Within r²SCAN, Al substituting for Si in Pt3Si [C2/m] (1 in 8) is found to have a length of lattice vector a of 7.728 Å, a b of 7.835 Å, a length of lattice vector c of 5.407 Å, an average bond length at the dopant site (6 nearest neighbors) of 2.509 Å and a change in average atomic volume of -0.096 %.

A (110)-oriented surface of IrRhZnSn [F-43m, #216] (4.4 Å slab) was studied in HSE06, where its work function Φ equals 4.77 eV.

The point defect V_Y⁰ in Y3Ir2NiAl3 [P31m, #157] (27-atom host supercell) was studied in vdW-DF-cx, where its density of states N(E) averaged over approximately EF ± 0.4 eV equals 0.620 states/eV per atom.

The point defect P_O (6-fold site) in Ca6TaO8 [I4/mmm, #139] (1 in every 16 substituted) was studied in HSE06, where its density of states N(E) averaged over approximately EF ± 0.4 eV equals 0.237 states/eV per atom.

ordered Ba0.5Sr0.5Tl2O2 [P2/m, #10] was studied in rev-vdW-DF2 (remark: doubtful: it relaxed to a cell whose proportions differ from the given one's by over 8%), where its mean atomic volume equals 21.8 Å³/atom.

Within HISS, a (101)-oriented surface of Hf8Sn [I4/mmm, #139] (7.8 Å slab) is found to have a calculated bandgap of 0.00 eV.

TiNb3Co4Cu2 [Amm2] was studied in r²SCAN, where its avg. distance from Nb to its 6 NNs equals 2.507 Å.

Within GGA-PBEsol, a (010)-oriented surface of Sr2AgAl [P2_1/m, #11] (9.3 Å slab) is found to have a density of states N(E) averaged over approximately EF ± 0.2 eV of 0.834 states/eV per atom.

Within r2SCAN+SOC, a neutral Se interstitial in Sc4BiSe3 [Pmmm] (32-atom cell, from the pure elements) (remark: doubtful: it includes the strain energy of another functional's geometry) is found to have an E_form of 1.46 eV.

A neutral Te vacancy (4-fold site) in Ga2Te5 [C2/m] (35-atom cell, Te-rich) was studied in PET-OMat-S (machine-learned potential) (remark: doubtful: it includes the strain energy of another functional's geometry), where its E_form equals 0.91 eV.

Within LDA, a (10-11)-oriented surface of NiCu [R-3m, #166] (4.3 Å slab) is found to have a work function Φ of 4.93 eV.

Within r²SCAN, a (11-20)-oriented surface of MgHf2Ni4Al [P-3m1, #164] (10.3 Å slab) is found to have a specific surface energy of 1.95 J/m².

Within GGA-PBEsol, UNiSb2 [P4/nmm, #129] is found to have a length of lattice vector a of 4.298 Å, a length of lattice vector c of 8.892 Å, a density of 10.92 g/cm^3, a ⟨dNN⟩ of 2.793 Å and a closest atom–atom distance of 2.586 Å. Experimentally, it has a = 4.322, c = 9.081 Å.

A (110)-oriented surface of W5As4 [I4/m, #87] (6.8 Å slab) was studied in rev-vdW-DF2, where its work function Φ equals 4.26 eV.

Within GGA-PBEsol, a neutral Sb-on-As antisite (5-fold site) in La2Ir4SbAs3 [P-4m2] (30-atom cell, from the pure elements) is found to have an E_form of 0.42 eV.

A (100)-oriented surface of Mg2In5Bi [Pbam, #55] (13.6 Å slab) was studied in GGA-PBEsol, where its density of states N(E) averaged over approximately EF ± 0.2 eV equals 0.460 states/eV per atom.